We ran r2SCAN on Zr4N (Cmce) and found that its electrical resistivity of a square nanowire 8 nm wide at 300 K (r2SCAN, with any SOC correction) is 76.9 μΩ cm, its r2SCAN Drude scattering time τ of electrons at 300 K, including any SOC correction is 15.6 fs, its phonon-limited resistivity at 77 K from the Ziman formula (r2SCAN, including any spin-orbit correction) is 7.69 μΩ cm, its r2SCAN plasma frequency is 2.44 eV, its temperature coefficient of the phonon-limited resistivity at 300 K (r2SCAN, with any spin-orbit correction) is 0.372 % per K and its ρ_max/ρ_min over directions (r2SCAN, SOC-corrected where applicable) is 1.25.
When nordenskiöldine (CaSnB2O6) is calculated with r2SCANh, the formation energy is -2.65 eV atom⁻¹.
When CeSiBO5 (P31) is calculated with r2SCAN+rVV10 (remark: the magnetic order is undecided), the maximum on-site magnetic moment is 0.95 μ_B, the magnetization is 0.13 T and the energy advantage of parallel spin alignment over the best alternative arrangement is 0.0 meV per magnetic atom.
When Cd4Te3Se (Pmm2) is calculated with strained cells' stresses (r2SCAN+rVV10), the P-wave modulus M as provided to AMSET is 63 GPa.
We ran r2SCAN on the (0001) facet of Mo4Nb (R-3m) and found that its workfunction is 3.98 eV.
When wurtz-stannite Ag2HgGeS4 (Pmn21) is calculated with r2SCAN+rVV10, the calculated direct band gap is 0.63 eV.
We ran r2SCAN on the (100) surface of half-Heusler MgPtSb (F-43m) and found that its workfunction is 4.49 eV.
When the (20-21) surface of SrMg2As2 (P-3m1) is calculated with r2SCAN+rVV10, the E_surf is 0.86 J/m2.
We ran Boltzmann equation in r2SCAN on CdCu2GeTeS3 (C2) (temperature: 300) and found that its r2SCAN BTE lattice thermal conductivity at 300 K, averaged over x, y and z is 2.67 W m⁻¹ K⁻¹, its lowest principal lattice thermal conductivity at 300 K from the phonon Boltzmann equation with r2SCAN force constants is 2.53 W m⁻¹ K⁻¹, its ratio of maximum to minimum directional lattice thermal conductivity at 300 K from the Boltzmann transport equation with the r2SCAN functional is 1.11, its r2SCAN average phonon linewidth-to-frequency ratio at 300 K is 2.7 % and its wave-like tunneling fraction of the lattice thermal conductivity at 300 K calculated with r2SCAN is 5.24 %.
When In2Ba2Se5 (Pbca) is calculated with r2SCAN+rVV10, the crystal density is 5.40 g/cm^3, the decomposition energy ΔEd (compound minus competing phases) is -13 meV per atom and the cohesive energy Ec is 4.10 eV atom⁻¹.
When AlInCdS4 (I-4) is calculated with r2SCAN+rVV10, the largest eigenvalue of κ_lat (r2SCAN, phonon BTE, T = 300 K) is 6.69 W m⁻¹ K⁻¹.
We ran r2SCAN on SnIrLa3 (Pnma) and found that its formation energy is -0.86 eV atom⁻¹.
We ran r2SCAN on AlCo6Y12 (Im-3) and found that its formation energy is -0.11 eV atom⁻¹.
We ran r2SCAN on Ca3WO6 (P21/c) and found that its volume is 12.8 Å^3/atom. When it is measured, the volume is 12.91 Å³/atom (diffraction).
We ran HSE06 on SnAg2Te2Se (Cmc2_1) and found that its calculated bandgap is 0.54 eV.
When MgZrN2 (I41/amd) is calculated with PBEsol, with HSE06's band energies, the share of electron resistivity from LA and TA phonon scattering (nearest 5%) is 5 %, the electron transport lifetime τtr is 84 fs, the electron mobility along the highest-mobility axis (full matrix elements) is 700 cm²/(V s), the magnitude of the Seebeck coefficient at an electron concentration of 10¹⁸ cm⁻³ in that model is 320 μV K⁻¹, the HSE06 electron DOS effective mass is 0.38 m_e and the percentage of hole resistivity due to acoustic phonon scattering (rounded to the nearest 5%) is 10 %.